Simulation summary

Li₃FeB₃O₇ (P1̄) | PBE+U | lattice parameter a 3.323 Å | unit-cell edge length b 8.783 Å | c 9.698 Å
Ba₂TiSnO₆ (Pmm2), uniaxially strained by +1% along [001] | rigid-ion Morse (force field) (remark: doubtful) | strain energy per atom 0.710 meV/atom | uniaxial stress (tension positive) 1.685 GPa
K₄CoZn₃F₁₂ (Cmmm) | PBE+U | magnetization M 0.1 Bohr magnetons per atom
RuIr₃Ni₂Si₃ (P3m1), uniaxially strained by -2% along [0001] | r2SCAN | lattice parameter a 3.876 Å | c 9.771 Å | mass per unit volume 11.48 g/cm³ | average nearest-neighbor distance 2.349 Å | minimum distance from Si to its nearest neighbors 2.239 Å | longest Si bond length in the first coordination shell 2.657 Å
BaAg₂SnS₄ (I222), [100]–[010] shear strain: +2.25% | PBE | electron effective mass m* 0.33 m0
KAlMo₂O₈ (potassium aluminium molybdate) (P3̄m1), under 4.5 GPa pressure | PBEsol | lattice parameter a 5.479 Å | c 6.583 Å | mass per unit volume 3.745 g/cm³ | average nearest-neighbor distance 1.836 Å | minimum distance from Mo to its nearest neighbors 1.731 Å | longest Mo bond length in the first coordination shell 1.767 Å; vs measured: KAlMo2O8 (P-3m1) at ambient pressure: a = 5.545, c = 7.07 Å (X-ray diffraction), density 3.4 g/cm³ (X-ray density)
CoPtNi₆Si₄ (Pm), uniaxially strained by +0.8% along [010] | vdW-DF-C09 | calculated energy gap 0.0 eV
Li₄HgGeO₄ (C2/m) | PBEsol | electronic density of states near the Fermi level (within about 0.2 eV) 0.168 states/eV per atom
Ru₂Co₄InAl (R3̄m) | PBE | mass per unit volume 9.044 g/cm³ | average nearest-neighbor distance 2.499 Å | lattice parameter a 4.211 Å | c 20.79 Å | mean distance d_avg of the 14 nearest atoms from the Ru site 2.757 Å
Sn₂GeSiO₈ (Pm), ε_biax = +1% in the (001) plane | PBE | electron effective mass m* 0.21 m0
CuSnO2 (P4/nmm) | LDA | electronic density of states near the Fermi level (within about 0.2 eV) 0.386 states/eV per atom
W₂MoS₃Se₃ (Cm), ε_biax = +1.5% in the (001) plane | GFN1-xTB (tight binding) | cell volume per atom 18 Å^3/atom
24R-carborundum (R3m), under 3 GPa pressure | LDA | lattice parameter a 3.054 Å | c 59.92 Å | mass per unit volume 3.301 g/cm³ | average nearest-neighbor distance 1.870 Å | minimum distance from C to its nearest neighbors 1.869 Å | longest C bond length in the first coordination shell 1.878 Å; vs measured: SiC (21R, R3m) at ambient pressure: a = 3.073, c = 52.78 Å (300 K); SiC (α (6H), P63mc) at ambient pressure: density 3.2 g/cm³
VMo₂Si₆ (Fmmm) | PBE | electronic density of states near the Fermi level (within about 0.2 eV) 0.356 states/eV per atom
hafnon (hafnium(IV) silicate) | PET-OMat-S (machine-learned potential) | cell volume per atom 11 Å^3/atom; vs measured: volume 10.73 Å³/atom (diffraction)
greenockite (cadmium monosulfide) | SevenNet-l3i5+D3(BJ) (machine-learned potential) | Voigt–Reuss–Hill shear modulus 12.65 GPa | Hill-averaged Young's modulus 35.39 GPa | elastic modulus C11 75.39 GPa | elastic modulus C12 52.38 GPa | elastic modulus C13 45.26 GPa | elastic modulus C33 88.66 GPa; vs measured: shear modulus 15 GPa (hexagonal, 293 K, polycrystal average from single-crystal data), Young's modulus 42 GPa (hexagonal, 293 K, polycrystal average from single-crystal data), C11 90.7 GPa, C12 58.1 GPa (hexagonal, single crystal), C13 45.67 GPa (hexagonal, single crystal, 298 K), C33 91.83 GPa (hexagonal, single crystal, 298 K)
Ge2SSe (Pmn21), -0.5% uniaxial strain along [100] | LDA | calculated lowest direct bandgap 0.999 eV; vs measured: unstrained Ge2SSe (alloy, Pnma): smallest direct gap 1.38 eV (polarised absorption and photoreflectance)
Sc₃AlN₄ (Pmmm) | PBEsol | Voigt–Reuss–Hill shear modulus 164.1 GPa | Hill-averaged Young's modulus 394.3 GPa | Poisson's ratio from the Hill-averaged bulk and shear moduli 0.201 | polycrystalline longitudinal sound velocity 10.10 km/s | transverse sound velocity vt of the polycrystalline aggregate 6.177 km/s
Mo₂S₃Se (P3m1) | LDA | calculated energy gap 0.6 eV; vs measured: Mo2S3Se (alloy, P63/mmc): optical gap 1.79 eV (1 layer, photoluminescence)
Ni8GeSi3 (Pm), -3.6% uniaxial strain along [001] | PBE | cell volume per atom 11 Å^3/atom
Au5Sb (R32) | PBEsol (remark: doubtful: it includes the strain energy of another functional's geometry) | E_form 0.0 eV per atom
SrPbSn₂O₆ (Amm2), uniaxially strained by +3% along [010] | PBE | lattice parameter a 4.153 Å | unit-cell edge length b 8.459 Å | c 8.099 Å | mass per unit volume 7.334 g/cm³ | average nearest-neighbor distance 2.185 Å | minimum distance from Sn to its nearest neighbors 2.056 Å
Ge₂ZrSiO₆ (Amm2) | MACE-MPA-0 (machine-learned potential) | min. optical phonon freq. at Γ (imag. as negative) -156.5 cm^-1
CoNi3GeSi3 (Pm) | r2SCAN+rVV10 | electronic density of states near the Fermi level (within about 0.2 eV) 0.274 states/eV per atom